{"formula": "cristobalite-like GeSe2 (110) surface", "sg": "I-42d, tetragonal", "case": "6.1-Å-thick slab", "xc": "PBEsol", "E_vac − E_CBM [eV]": 4.3}
{"formula": "vacancy-ordered double perovskite PbCs2Cl6 (110) surface", "case": "11.5-Å-thick slab", "xc": "PBE", "E_vac − E_CBM [eV]": 5.9}
{"formula": "MgGaAlO4", "sg": "R3m, rhombohedral", "xc": "CHGNet 0.3.0 (machine-learned potential)", "V/N [Å³ per atom]": 11}
{"formula": "Mg2CdZnO4", "sg": "R3m", "case": "(11-20) surface, 6.2 Å film", "xc": "PBE", "E_vac − E_CBM [eV]": 4.1}
{"formula": "Bi2Sb2Se3Te3", "sg": "Pm, monoclinic", "xc": "PET-MAD-S 1.6+D3(BJ) (machine-learned potential)", "modulus of rigidity (Hill average) [GPa]": 17.96, "isotropic Young's modulus in the Voigt–Reuss–Hill (VRH) scheme [GPa]": 45.76, "ν_H": 0.274}
{"formula": "OsSe2 (010) surface", "sg": "Pnnm, orthorhombic", "case": "6.0-Å-thick slab", "xc": "PBEsol", "E_vac − E_CBM [eV]": 5.0}
{"formula": "CdI2-type NiTe2", "xc": "revPBE", "electronic DOS in a window of about ±0.4 eV centered on the Fermi energy [states/eV per atom]": 0.513}
{"formula": "Ti6CN5", "sg": "P2/m, monoclinic", "xc": "PET-MAD-S 1.6 (machine-learned potential)", "formation energy [eV atom⁻¹]": -1.9}
{"formula": "SiGe3O8", "sg": "C2", "case": "Cl substituting for O (site 2 of 4), 6.25% Cl", "xc": "PBEsol", "a-axis length [angstrom]": 7.128, "b-axis length [angstrom]": 7.287, "unit cell dimension c [angstrom]": 7.562, "mean dopant-site bond length (CN = 2) [angstrom]": 2.501, "ΔV_atom/V_atom [%]": 11.73}
{"formula": "Ge2AsP", "sg": "Cm, monoclinic", "case": "ultrathin sheet, 1 layer thick", "xc": "revPBE+D3(BJ)", "E_vac − E_CBM [eV]": 3.5}
{"formula": "Ba2PCl", "sg": "R-3m", "case": "S substituting for Cl, 1 in 7", "xc": "mBJ", "total spin moment m_s of the cell [Bohr magnetons]": 1, "largest atomic spin magnetic moment [Bohr magnetons]": 0.075}
{"formula": "AlBi2GaO6", "sg": "R3, rhombohedral", "xc": "PBE", "remark": "doubtful: the cell and its end members may not have kept one structure", "Bi3AlO6–Ga3AlO6 mixing energy (R3 endmembers as reference) [meV atom⁻¹]": -45.76}
{"formula": "Ge5Si (100) surface", "sg": "Imm2, orthorhombic", "case": "H-capped slab of thickness 6.0 Å", "xc": "PET-OMAD-S (machine-learned potential)", "E_surf with the bulk solid and H2 molecules as reference states [J m⁻²]": 0.289}
{"formula": "WMoO6", "sg": "P4mm", "xc": "PBE", "a-axis length [angstrom]": 5.324, "unit cell dimension c [angstrom]": 4.077}
{"formula": "HfBaN2", "sg": "R3m, rhombohedral", "xc": "PET-OMat-S (machine-learned potential)", "V/N [Å³ per atom]": 20}
{"formula": "Pd2Si", "sg": "P31m, trigonal", "case": "Ge-on-Si substitution (Ge_Si) (site 2 of 2), on 1 of 9 sublattice sites", "xc": "PBEsol", "electronic DOS in a window of about ±0.4 eV centered on the Fermi energy [states/eV per atom]": 0.212}
{"formula": "Sn2Zr2SSe7", "sg": "Cm, monoclinic", "case": "ultrathin sheet, 1 layer thick", "xc": "PBE+D3(BJ)", "formation energy [eV atom⁻¹]": -0.7}
{"formula": "MoLiC2 (11-20) surface", "sg": "R-3m, rhombohedral", "case": "4.6-Å-thick slab", "xc": "r2SCAN", "workfunction [eV]": 4.8}
{"formula": "MoGeSi", "sg": "I4mm", "case": "(110) surface, 4.6 Å film", "xc": "PBEsol", "nearest-neighbor distance averaged over all atoms [angstrom]": 2.517, "film thickness (nucleus to nucleus) [angstrom]": 2.554, "minimum atomic pair distance r_min [angstrom]": 2.468}
{"formula": "Zn2MgTe3", "sg": "P3m1, trigonal", "case": "neutral interstitial O atom (O_i), simulation box of 24 atoms", "xc": "PBEsol", "greatest distance moved by any host atom [angstrom]": 1.479}
{"formula": "CaAg", "sg": "Cmcm", "case": "neutral Ca vacancy, 24-atom cell", "xc": "PBE", "electronic DOS in a window of about ±0.4 eV centered on the Fermi energy [states/eV per atom]": 0.531}
{"formula": "w-BN", "sg": "P63mc", "case": "(11-20) surface, 7.7 Å film", "xc": "PBEsol", "E_vac − E_CBM [eV]": 2.8, "measured": "BN (cubic, F-43m): electron affinity -0.3 eV"}
{"formula": "WZ AlAs (10-10) surface", "case": "17.4-Å-thick slab", "xc": "PBEsol", "E_surf [J m⁻²]": 0.7}
{"formula": "Ga5As4Sb", "sg": "Imm2, orthorhombic", "xc": "PBE0@PBE", "computed smallest direct gap [eV]": 1.309}
{"formula": "BaPCl", "sg": "Cc, monoclinic", "case": "S-on-Cl substitution (S_Cl), with 25% sulfur and -3% equibiaxial strain parallel to (001) in the ordered crystal's frame", "xc": "PBEsol", "remark": "doubtful", "unit cell dimension c [angstrom]": 9.289}
{"formula": "Cu2O", "sg": "Pn-3m", "case": "neutral H interstitial, 24-atom cell, O-rich", "xc": "PBEsol", "formation enthalpy [eV]": 1.1}
{"formula": "Mg2CdHg2S5", "sg": "I-4m2", "case": "(100) surface, 4.1 Å film", "xc": "LDA", "remark": "doubtful: the cells may differ in a second way, such as a distortion that only some of them made, so their differences needn't come from the stated change", "E_surf [J m⁻²]": 0.4}
{"formula": "cubic K2SiF6 (110) surface", "sg": "Fm-3m, cubic", "case": "8.6-Å-thick slab", "xc": "r2SCAN", "nearest-neighbor distance averaged over all atoms [angstrom]": 1.931, "film thickness (nucleus to nucleus) [angstrom]": 7.916, "minimum atomic pair distance r_min [angstrom]": 1.672}
{"formula": "SnPbTe2", "sg": "R-3m", "case": "Se substituting for Te, 1 in 14", "xc": "r2SCANh", "computed width of the largest electronic gap close to E_F [eV]": 0.897, "computed gap between the highest occupied and lowest unoccupied levels [eV]": 0.897}
{"formula": "MnP-type NiSi", "xc": "SevenNet-0 (machine-learned potential)", "V/N [Å³ per atom]": 12, "measured": "volume 12.10 Å³/atom (diffraction)"}
{"formula": "CaN2", "sg": "I4/mmm", "case": "Sr substituting for Ca, 1 in 8", "xc": "PBEsol", "substitution energy [eV]": 0.2}
{"formula": "rock-salt LiCl", "sg": "Fm-3m", "case": "(110) surface, 12.6 Å film", "xc": "PBEsol", "E_surf [J m⁻²]": 0.4}